DFT results

Calculations on rhombohedral chromium sulfide Cr₃S₄ in No. 148 (at 8 GPa) with r2SCAN meta-GGA yield a unit-cell edge length a of 8.539 Å, a unit cell dimension c of 9.866 Å, a density of 4.546 g/cm3, an average nearest-neighbor distance ⟨dNN⟩ of 2.233 Å, a shortest Cr–neighbor distance in the first coordination shell of 2.228 Å and a maximum distance from Cr to its first-shell neighbors of 2.852 Å. In experiments on Cr3S4 (C2/m) at ambient pressure, the density is 4.16 g/cm³.
Calculations on orthorhombic V₃Pb intermetallic in No. 63 with r2SCAN+rVV10 yield a mean atomic volume of 15.8 Å^3/atom. When V3Pb (Pm-3n) is measured, the volume is 15.04 Å³/atom (diffraction).
With r2SCAN meta-GGA, we obtain for SrSb4 in P21/c a ΔHf of -0.40 eV atom⁻¹.
Calculations on tetragonal TaAu₃ intermetallic in No. 139 with r2SCAN meta-GGA yield a Debye temperature (elastic) of 217.6 K.
Calculations on monoclinic Al₂SSe₂ in No. 9 (+0.5% uniaxial strain along [001]) with MACE-MPA-0 (machine-learned potential) yield an E_strain of 0.128 meV/atom and a uniaxial stress (tension positive) of 0.331 GPa.
Calculations on monoclinic MnRh₂Ni₆ intermetallic in No. 12 with HSE06 hybrid DFT yield a magnetic moment per atom of 1.14 μB per atom.
Calculations on rhombohedral lead mercury zinc telluride PbHg₂ZnTe₄ in No. 160 with HSE06 hybrid DFT yield a calculated energy band gap of 0.90 eV.
With r2SCAN meta-GGA, we obtain for rhombohedral lead bismuth oxide Pb₃BiO₆ in No. 148 a mean atomic volume of 16.0 Å^3/atom.
Calculations on rhombohedral tantalum tungsten boride Ta₃WB₃ in No. 160 (+1.5% uniaxial strain along [0001]) with r2SCAN meta-GGA yield a DOS within ~0.2 eV of EF of 0.384 states/eV per atom, an E_strain of 2.545 meV/atom and a uniaxial stress (tension positive) of 4.471 GPa.
Calculations on triclinic C₁₀H₁₀Cl₂HgN₆O₂ in No. 2 (at 4.5 GPa) with HSE06+D3(BJ) yield a calculated energy band gap of 3.12 eV.
With TASK, we obtain for monoclinic ordered TaTe₁.₇₅S₀.₂₅ in No. 6 (+1.5% biaxial strain in the (001) plane) a calculated energy band gap of 0.00 eV.
With optPBE-vdW, we obtain for orthorhombic Sc₂PSe in No. 59 (-0.75% biaxial strain in the (001) plane) a DOS within ~0.2 eV of EF of 0.358 states/eV per atom, an E_strain of 1.381 meV/atom and an average in-plane stress (tensile positive) of -1.424 GPa.